| formula | symmetry | system | experiment | method | remark | result |
|---|---|---|---|---|---|---|
| CoOPdSe | R3m | - | - | r²SCAN | - | N(E) within ~0.2 eV of E_F 0.454 states/eV per atom; average electron speed at the Fermi level 2.772 10⁵ m/s |
| FeCo3 | Pm-3m | - | - | GGA-PBEsol | doubtful | N(E) within ~0.2 eV of E_F 1.110 states/eV per atom; spin polarisation in the vicinity of the Fermi level -54.45 %; elastic stiffness coefficient c11 291.0 GPa; elastic stiffness coefficient c12 186.7 GPa; ν (Hill average) 0.308; polycrystalline longitudinal elastic wave velocity v_l 6.204 km/s |
| bcc Ti | - | at 2 GPa | - | MACE-MPA-0 (machine-learned potential) | - | elastic stiffness coefficient c11 89.00 GPa; elastic stiffness coefficient c12 110.0 GPa; elastic stiffness coefficient c44 33.04 GPa |
| N5Ti3V2 | Immm | -1.5% uniaxial strain along [100] | - | r²SCAN | - | maximum first-shell bond length around vanadium 2.099 Å; average Poisson strain 0.405 % |
| wurtzite AsGa | P6_3mc | - | AsGa (F-43m): Poisson's ratio 0.24, Knoop hardness 750 kgf/mm², or 7.35 GPa (300 K), longitudinal speed of sound 5.24 km/s, transverse speed of sound 3.35 km/s (single crystal, 300 K, piezoelectrically active shear mode); AsGa (cubic, F-43m): Debye temperature 344 K | PET-MAD-S 1.6+D3(BJ) (machine-learned potential) | - | elastic stiffness coefficient c44 33.24 GPa; ν (Hill average) 0.243; H_V (empirical estimate) 6.181 GPa; polycrystalline longitudinal elastic wave velocity v_l 4.751 km/s; transverse wave speed c_T in a polycrystalline solid 2.767 km/s; θ_D from elastic constants 323.9 K |
| CN2Ti3 | C2/c | - | - | GFN1-xTB (tight binding) | - | volume per atom 9.4 Å3/atom |
| AgAlCu | C2/m | +1.5% biaxial strain in the (001) plane | - | PET-OMAD-S (machine-learned potential) | - | energy difference ΔE with respect to the unstrained lattice 1.345 meV per atom; average in-plane normal stress (+ tensile, − compressive) 0.869 GPa |
| Pb2Rh3Se2 | R-3m | - | a = 5.721 Å (293 K, X-ray diffraction), density 10.63 g/cm³ (directly measured, not X-ray) | r²SCAN | - | lattice parameter a 5.774 Å; c-axis length 14.63 Å; crystallographic density D_x 10.39 g cm⁻³; ⟨d_NN⟩ 2.568 Å |
| GeNiPdSi | Pm | +4.5% biaxial strain in the (001) plane | - | r²SCAN | - | N(E) within ~0.2 eV of E_F 0.248 states/eV per atom |
| Bi3SbSe6 | - | sheet | - | PBEsol+D3(BJ) | - | formation energy from the elements -0.23 eV/atom |
| Hg2Pb2SeTe3 | Cm | -1.2% uniaxial strain along [010] | - | HSE06@PBE | - | theoretical minimum direct band gap 1.194 eV |
| Au2Th | P6/mmm | - | volume 22.06 Å³/atom (diffraction) | DFT-LDA | - | volume per atom 21.5 Å3/atom |